Calculated properties

[HSE06@PBE] GeSn2N4 (I-42d): theoretical smallest direct gap = 1.421 eV
[EAM (force field)] Pt2NiAg2Cu7 (No. 47): B0 = 107 GPa
[PBEsol] Cr2AlC MAX phase: enthalpy of formation = -0.23 eV atom⁻¹
[optB86b-vdW] cubic ZrN: V/N = 12.0 Å³ per atom [measured: volume 11.99 Å³/atom (diffraction)]
[WC] CuNi2O4 (No. 227): net magnetic moment μ = 0.11 μB per atom
[LDA] Y2InAlN4 (P2/m): V/N = 12.1 Å³ per atom
[r2SCAN] NiAs-type SnCu: density of states within about 0.2 eV of the Fermi energy = 0.314 states/eV per atom, mean magnitude of the group velocity on the Fermi surface = 11.57 10⁵ m/s
[PBE+D3(BJ)] VWSe4 (No. 187), lattice fixed to that of TaWSe4: density of states within about 0.2 eV of the Fermi energy = 0.254 states/eV per atom, near-EF spin polarization = -45.36 %, maximum site-projected spin moment = 0.887 μB
[MACE-MPA-0 (machine-learned potential)] HfZrN2O (No. 8), (010) in-plane biaxial strain of +3%: strain-induced change in total energy = 23.91 meV/atom, direction-averaged in-plane stress σip (positive for tension) = 10.01 GPa
[Tersoff (force field)] lonsdaleite Ge, strained +4.5% in shear between [1-100] and [0001]: lowest optical phonon frequency at Γ (imaginary shown as negative) = 107.5 cm⁻¹
[PBE] TiFe3Co2 (Cmmm), -1% biaxial strain in the (010) plane (remark: doubtful): lattice parameter a = 3.964 Å, unit-cell edge length b = 12.26 Å, c lattice constant = 2.921 Å, calculated density = 7.793 g cm⁻³, average nearest-neighbour interatomic distance = 2.459 Å, smallest first-neighbour distance of cobalt = 2.458 Å
[r2SCAN] MoReS4 (No. 187), pressurized to 6 GPa: density of states within about 0.2 eV of the Fermi energy = 0.522 states/eV per atom